Compound; Space group; Functional; Result; experiment
Ca₃Pd₃Al₈; C2/m; r2SCAN; "average Bader volume of Ca 13.5 Å^3; average Bader volume of Pd 31.6 Å^3; average Bader volume of Al 16.0 Å^3"; -
PdSb₂O₆; P3̄1m; r2SCAN; "average Bader volume of Pd 15.1 Å^3; average Bader volume of Sb 9.1 Å^3; average Bader volume of O 12.9 Å^3"; -
Eu₂CdTl; Fm3̄m; r2SCAN; ΔHf -0.48 eV atom⁻¹; -
Ba₂AgPaS₅; Cmc2₁; r²SCAN+rVV10; "energy above the ground-state hull 8 meV per atom; cohesive energy Ec 5.19 eV atom⁻¹; density 5.41 g/cm³; formation enthalpy with spin-orbit coupling -1.875 eV atom⁻¹"; -
RbPbVS₄; P2₁/m; r²SCAN+rVV10; "EFG tensor eigenvalue Vzz for Rb 1.32 ×10²¹ V/m²; Rb quadrupolar asymmetry parameter ηQ 0.01; unsigned quadrupole coupling constant (QCC) of Rb 4.26 MHz; highest NQR transition frequency for Rb 2.13 MHz; EFG tensor eigenvalue Vzz for Pb 20.6 ×10²¹ V/m²; Pb quadrupolar asymmetry parameter ηQ 0.33"; -
BaTiGeO₅; C2/c; r2SCAN; "average Bader volume of Ba 22.4 Å^3; average Bader volume of Ti 7.0 Å^3; average Bader volume of Ge 8.0 Å^3; average Bader volume of O 14.3 Å^3"; -
HfMoAl₆; P4/mmm; r2SCAN; "CIELAB lightness L* 76; a* value 3; yellowness (b*) -5; CIELAB chroma C* 6"; -
Mg₃Cu₅; P4/mmm; r2SCAN; "real permittivity ε′ at 633 nm -12; imaginary dielectric function ε2(633 nm) 6.3"; -
Fe₂IrB; Cmcm; r2SCAN; "orbital-resolved DOS at EF for Fe 3d (eV⁻¹ per Fe atom) 0.52; orbital-resolved DOS at EF for Ir 5d (eV⁻¹ per Ir atom) 0.41; orbital-resolved DOS at EF for B 2p (eV⁻¹ per B atom) 0.16"; -
Ba₂PdPt₃As₄; P4̄m2; r2SCAN; "wavelength of the dip in reflectivity 480 nm; minimum reflectance of the dip 29 %"; -
UIrGe; Pnma; r2SCAN; size of the spin moment per uranium atom with spin-orbit interaction included 1.71 μB; -
C13H14N4OS; P21; r²SCAN+rVV10; ΔHf -0.08 eV atom⁻¹; -
Y₁₀In₃As₃; P6̄2m; r2SCAN; "saturation magnetization 0.043 T; spin polarization of the density of states at the Fermi level -14 %"; -
Sr₃Zn₃Al₈; Immm; r2SCAN; "44 component of the elastic stiffness tensor in Voigt notation 47.0 GPa; 55 component of the elastic stiffness tensor in Voigt notation 35.6 GPa; 66 component of the elastic stiffness tensor in Voigt notation 45.2 GPa"; -
CuNbO₃; R3̄; r2SCAN; atomic volume 11.4 Å3/atom; CuNbO3 (C2/m): volume 13.54 Å³/atom (diffraction)
CdMn₂Br₆; C2/m; r²SCAN+U+rVV10; net spin moment 0.00 μ_B/atom; -
Mn₃Ru₃ZnP₄; P6̄m2; r2SCAN; "average Bader volume of Mn 10.0 Å^3; average Bader volume of Ru 15.3 Å^3; average Bader volume of Zn 11.6 Å^3; average Bader volume of P 14.8 Å^3"; -
C6H7N3; P21/c; r²SCAN+rVV10 shifted to the HSE06 gap; "threshold energy for direct absorption of 1 per micrometer 4.33 eV; calculated E_onset − Eg 0.11 eV; threshold energy for direct absorption of 10 per micrometer 4.47 eV; 589 nm absorption coefficient due to k-conserving transitions 0.00 per μm; η_max of an ideal 0.5 μm thick solar cell (direct transitions only) 0.0 %"; -
La₂O₂(CO₃); Ama2; r2SCAN; CBM effective mass 1.50 mₑ; -
CsPuBr₆; R3̄m; r²SCAN+rVV10; net spin moment 0.00 μ_B/atom; -
Tl₂Pb₂Ge₂O₇; P3̄m1; r²SCAN shifted to the HSE06 gap; "ordinary refractive index at 589 nm 2.17; refractive index at 589 nm for light polarized along c 2.16"; -
Ce3Sn; Pm-3m; r2SCAN; "C_abs/V of a small sphere in water (400–700 nm) 16 μm²/μm³; C_abs/V of a small sphere in water (700–1350 nm) 4.6 μm²/μm³"; -
C₁₄H₂₆N₂O₁₂Zn; P1̄; r²SCAN+rVV10; "C 2p PDOS per atom integrated over occupied states 2.7; occupied C 2p band center relative to the valence band maximum -4.75 eV; O 2p PDOS per atom integrated over occupied states 4.9; occupied O 2p band center relative to the valence band maximum -3.39 eV"; -
CaNi₄Si₂; P4₂/mnm; r2SCAN; "CIELAB lightness L* 81; a* value 0.00; yellowness (b*) 6; CIELAB chroma C* 6"; -